Calculations on GdCsO2 [P6_3/mmc] with DFT-PBEsol yield a volume of 18.5 Å³/atom.

Calculations on PbCo2Ce2GeH2 [P4mm] with SevenNet-l3i5 (machine-learned potential) yield a volume of 16.1 Å³/atom.

Calculations on NbZrSiGe [Pmmm] with DFT (r2SCAN) yield a volume of 17.5 Å³/atom.

With DFT-PBEsol, we obtain for VAg2BaTeS2Se [P1] a volume of 25.4 Å³/atom.

Calculations on W3NbS3Se5 [P3m1] (P = 3 GPa) with GFN1-xTB (tight binding) yield a volume of 17.0 Å³/atom.

With DFT (r2SCAN), we obtain for In4Pt3IrSr2 [P-4m2] a volume of 23.0 Å³/atom.

Calculations on Co2P [I4/mmm] with r2SCAN+rVV10 yield a volume of 11.0 Å³/atom. Experimentally, Co2P (Pnma) has a volume of 10.92 Å³/atom (diffraction).

Calculations on YMnCuAs2 [I-4m2] with DFT (r2SCAN) (remark: not the ground state; doubtful: it relaxed to a cell whose proportions differ from the given one's by over 8%) yield a volume of 18.5 Å³/atom.

Calculations on Bi2VZr3Ta3 [P-62m] with PET-OMat-S (machine-learned potential) yield a volume of 21.1 Å³/atom.

With MACE-MPA-0 (machine-learned potential), we obtain for AlNi2B2 [Cmmm] a volume of 9.3 Å³/atom.

With PET-OMAD-S (machine-learned potential), we obtain for HfV2C2 [R-3m] (+1.5% uniaxial strain along [11-20]) a volume of 11.4 Å³/atom.

With hybrid DFT (HSE06), we obtain for tin monoselenide (SnSe) [I4/m] (P = 3 GPa) a volume of 29.6 Å³/atom. Experimentally, SnSe (Fm-3m) at ambient pressure has a volume of 27.27 Å³/atom (diffraction).